compound	symmetry	observed	method	remark	result
Ni5O8(01-15)	No. 166	-	r²SCAN+U+rVV10	may be polar	surface energy 1.39 J/m2
dititanium nitride (Ti2N)	No. 129	Ti2N (I41/amd): volume 12.58 Å³/atom (diffraction)	r²SCAN	-	volume 12.2 Å³/atom